| crystal | space group | system | theory | remark | result | expt. |
|---|---|---|---|---|---|---|
| Be1 Ge2 Mg1 P4 | #82 | - | AMSET without the carriers' screening of phonons (r2SCAN's bands fitted to HSE06's, with spin-orbit coupling) | - | relative contribution of polar optical phonons to hole scattering in the pure crystal at 900 K 84 %; p-type power factor anisotropy at 900 K (AMSET, best-axis peak over worst-axis value at the same doping) 1.1; maximum p-type power factor along the best axis at 900 K from AMSET 54.7 μW/(cm K²); AMSET electrical conductivity at 900 K for a hole concentration of 10¹⁹ cm⁻³ 44 S/cm; hole mobility at p = 10¹⁹ cm⁻³ and 900 K (AMSET) 27 cm²/(V s) | - |
| Er1 In1 Rh1 | #189 | - | DFT-r2SCAN | 4f moments left out | magnetic moment per atom 0.00 Bohr magnetons per atom | - |
| Mn1 O6 Si2 Zn1 | #14 | (010) surface | r2SCAN+U | perhaps lowered by a distortion | surface formation energy 1.31 J/m^2 | - |
| C2 Nb1 Zr1 | #141 | - | DFT-r2SCAN | - | bulk modulus B 270 GPa | - |
| Ag1 O6 Sr2 Ta1 | #11 | - | DFT-r2SCAN | - | ΔH_f -2.49 eV per atom | - |
| Co1 Ru3 | #221 | - | DFT-r2SCAN | - | ΔH_f 0.23 eV per atom | - |
| Bi14MoO24 | P1 | - | r2SCANh | - | ε_∞ 4.86; frequency of the lowest-lying optic mode at the zone centre 23 cm⁻¹; highest optical phonon frequency for q → 0 including the nonanalytic term 921 cm⁻¹ | - |
| Cu2 Sn1 Te3 | #44 | - | HSE06, intrinsic part, bands filled at 300 K | - | HSE06 SHC 3 ħ/e S/cm; HSE06 spin Hall conductivity with spin polarization parallel to the spin current 27 ħ/e S/cm | - |
| Sr5Cr5O14 | R-3m | - | DFT-r2SCAN | - | theoretical density 5.10 g/cm3; energy above the convex hull of competing phases 9 meV/atom; cohesive energy (E_coh) 5.47 eV per atom; density of states at the Fermi level 0.41 per eV per atom | - |
| Sc3 Se1 Te3 | #214 | - | r2SCAN+rVV10 | - | shear modulus 36 GPa; modulus of elasticity 89 GPa | - |
| cristobalite-like BPO4 | - | - | r2SCAN0 | - | atomic volume 10.4 Å3/atom | volume = 10.38 Å³/atom (diffraction) |
| Th3Cd2C | Cmmm | - | Eliashberg theory (on r2SCAN's linear response, with PBEsol's spin-orbit correction) | - | r2SCAN superconducting coherence length in the clean limit, including any spin-orbit correction 342 nm; λ⟨ω²⟩ (r2SCAN, with any SOC correction) 150 meV²; logarithmic average phonon frequency ω_log in r2SCAN, including any spin-orbit correction 9.0 meV | - |
| fcc Zr | - | (111) surface | DFT-r2SCAN | - | workfunction 4.33 eV | Zr (P63/mmc): work function = 4 eV |
| orpiment (As2S3) | P21/c | - | Boltzmann equation in r2SCAN+rVV10 | - | fraction of the phonon thermal conductivity carried by interband tunneling at 300 K (r2SCAN BTE) 3.56 %; lattice thermal conductivity anisotropy κ_max/κ_min at 300 K (dispersion-corrected r2SCAN) 6.6; minimum principal component of κ_ph(300 K) from the BTE at the r²SCAN level 0.96 W/m·K; mean relative phonon linewidth at 300 K (dispersion-corrected r2SCAN) 1.2 %; Tr(κ_L)/3 at 300 K from DFT (r2SCAN) and the Boltzmann transport equation 3.41 W/m·K | As2S3 (amorphous): thermal conductivity = 0.163 W/(m K) (283 K) |
| Cu | Fm-3m | gap: HSE06, wavelength: 193, period: 100, width: 30, height: 150 | Meep, on PBEsol | - | WGP ER (λ = 193 nm) 10.7 dB; wire-grid transmission for the passed polarisation at 193 nm 23 % | - |
| Rb4NaTa5O15 | Pm | - | r2SCANh | - | ε_∞ 4.53; frequency of the lowest-lying optic mode at the zone centre -22 cm⁻¹; highest optical phonon frequency for q → 0 including the nonanalytic term 903 cm⁻¹ | - |
| O6 Pr3 Tl1 | #206 | (111) surface | DFT-r2SCAN | - | surface formation energy 0.72 J/m^2 | - |
| tetragonal perovskite PbVO3 | - | - | derived from Berry phases for the Born charges (r2SCAN+U) | - | maximum principal-axis Born charge Z* for V 4.20 e | - |
| Co1 Pd5 | #65 | (010) surface | DFT-r2SCAN | - | surface formation energy 1.64 J/m^2 | - |
| Hf1 O4 Si1 | #141 | (110) surface | r2SCAN+rVV10 | - | surface formation energy 1.74 J/m^2 | - |
| Co1 Zn4 | #198 | - | DFT-r2SCAN | - | atomic volume 13.1 Å3/atom | - |
| Mg5 S1 Se4 | #119 | - | HSEsol | - | ε_∞ 4.20; frequency of the lowest-lying optic mode at the zone centre 56 cm⁻¹; highest optical phonon frequency for q → 0 including the nonanalytic term 382 cm⁻¹ | - |
| ScPdZn | Cmcm | - | r2SCAN, with independent particles | - | imaginary part of the film's refractive index at 365 nm 1.99; Re(ñ) of the film at 365 nm 2.31 | - |
| Cr3Si-type Nb3Si | - | - | DFT-r2SCAN | - | shear modulus 79 GPa; modulus of elasticity 208 GPa | - |